Q: What does MS-PBEl give for Rb2Cd2F4BrCl (space group I4mm)?
A: The energy of mixing ΔE_mix (reference states: RbCdF2Cl and RbCdF2Br, both in space group P4mm) is 2.039 meV per atom.

Q: What does PBEsol+D3(BJ) give for cristobalite-type BAsO4 (+2.4% (110) biaxial strain)?
A: The average volume per atom is 11.6 Å³/atom.
Experimentally, unstrained BAsO4 (I-4) has a volume of 11.26 Å³/atom (diffraction).